Mg3GeS2Se2 (Cmmm) / HSE06 / onset of strong absorption (10 per μm) 2.883 eV / reflectance at 589 nm 26.73 % / refractive index at 589 nm 3.141 / extinction coefficient at 589 nm 0.000 / refractive index at 193 nm 2.323 / extinction coefficient at 193 nm 1.898
Cd5S2Se3 (I4/mmm), -3.6% uniaxial strain along [001], other dimensions held / HSE06 / calculated band gap 0.49 eV
Cl$_6$In$_2$Zr (No. 162) / rev-vdW-DF2 / volume 31.8 Å³/atom
CI3F3Ge (C2/m) / HSEsol / calculated smallest direct gap 3.260 eV
MgS$_2$Zr (No. 194) / SOGGA11 / volume 17.6 Å³/atom
PbBeZnSe3 (P3m1) / HSE06 / volume 25.0 Å³/atom
DyGa$_3$InTi$_2$ (No. 42) / PBEsol / volume 18.2 Å³/atom
KNaZn3O4 (Cm) / optB88-vdW / electron effective mass 0.27 m_e
MoRu12 (Im-3), +1.5% biaxial strain in the (001) plane / HSE06 / density of states within about 0.4 eV of the Fermi level 0.857 states/eV per atom
CrNi$_6$Sn (No. 123), uniaxial [001] strain of -1% / PBEsol+DMFT / largest lasting moment of a d shell in the paramagnet 2.188 μB / largest instantaneous moment of a d shell 2.859 μB
F$_6$Rb$_2$U (No. 189) / SevenNet-0 (machine-learned potential) / lowest optical phonon at the zone centre (negative if imaginary) 40.66 cm⁻¹
Ba$_4$O$_7$SSn$_2$ (No. 12) / PET-MAD-S 1.6 (machine-learned potential) / lowest optical phonon at the zone centre (negative if imaginary) 50.01 cm⁻¹
Cu$_2$Se$_3$Si (No. 9) / r2SCAN / formation energy -0.36 eV/atom
B19 NbPt, under +1.5% shear between [001] and [100] / r2SCAN / density of states within about 0.2 eV of the Fermi level 0.824 states/eV per atom / mean Fermi velocity 4.176 10⁵ m/s / energy relative to the unstrained cell 1.188 meV/atom / shear stress 1.586 GPa
Hg$_2$MgS$_3$ (No. 8), Imm2 ordered phase / SevenNet-l3i5 (machine-learned potential) / volume 25.8 Å³/atom
O$_3$SiZn (No. 72), uniaxial [001] strain of -1% / HSE06 / calculated band gap 5.44 eV
SrNbPS2 (P4/mmm) / r2SCAN / density of states within about 0.2 eV of the Fermi level 0.324 states/eV per atom
Nb2Si3C5 (I-4m2), -3.6% biaxial strain in the (001) plane / TM / density of states within about 0.2 eV of the Fermi level 0.281 states/eV per atom
thortveitite-type Cr$_2$O$_7$P$_2$ / PET-OMat-S (machine-learned potential) / volume 12.2 Å³/atom [measured: Cr2O7P2 (C2/c): volume = 11.83 Å³/atom (140 K, diffraction)]
S$_8$SnVW$_2$ (No. 44), -0.75% (010) biaxial strain / HSE06+D3(BJ) (remark: doubtful: the cells may be in different spin or electronic states, so their differences needn't come from the stated change) / magnetic moment 0.10 μB/atom
Ag$_2$Au$_9$Cu (No. 65), under 4 GPa / r2SCAN / volume 16.6 Å³/atom
B19 MoPt, uniaxial strain ∥ [100]: +1%, transverse dimensions constant / PBEsol / density of states within about 0.2 eV of the Fermi level 0.745 states/eV per atom / mean Fermi velocity 3.732 10⁵ m/s / energy relative to the unstrained cell 2.704 meV/atom / uniaxial stress, positive in tension 5.738 GPa
GePdSe$_4$ (No. 10) / PBEsol+DMFT / largest lasting moment of a d shell in the paramagnet 0.024 μB / largest instantaneous moment of a d shell 0.961 μB / mass enhancement of the quasiparticles 1.012
Cu$_2$FrLiNa$_2$P$_2$ (No. 12), under 2 GPa / HSE06 / onset of strong absorption (10 per μm) 1.896 eV / reflectance at 589 nm 34.21 % / refractive index at 589 nm 3.614 / extinction coefficient at 589 nm 0.826 / refractive index at 193 nm 1.357 / extinction coefficient at 193 nm 1.711
Ag$_2$Se$_2$Sr (No. 15), same cell size and shape as SrAg$_2$Te$_2$ / r2SCAN / electron effective mass 0.20 m_e
Al$_4$CoCr$_3$ (No. 123) / PET-OMat-S (machine-learned potential) / elastic constant C44 117.7 GPa / Poisson's ratio (Hill average) 0.246 / longitudinal speed of sound in a polycrystal 6.666 km/s / transverse speed of sound in a polycrystal 3.868 km/s / elastic Debye temperature 539.2 K
O$_2$P$_2$Pt (No. 166) / r²SCAN+rVV10 / volume 15.5 Å³/atom
C$_2$NbSi (No. 160) / r²SCAN-L / formation energy 0.05 eV/atom
CdSe$_6$Sn$_5$ (No. 12) / HSE06 / calculated band gap 0.37 eV
Cl$_6$CrRbV (No. 163), +1% (0001) biaxial strain / HSE06 / calculated band gap 2.06 eV
GeHfO$_4$ (No. 119) / GW (G₀W₀@PBE) / calculated band gap 4.97 eV
Cl$_2$FLa (No. 160), uniaxial [1$\bar{1}$00] strain of +1.5% / HSE06+D3 (remark: doubtful: the cell may not be fully relaxed) / lattice constant c 19.62 Å / mean transverse strain -0.360 %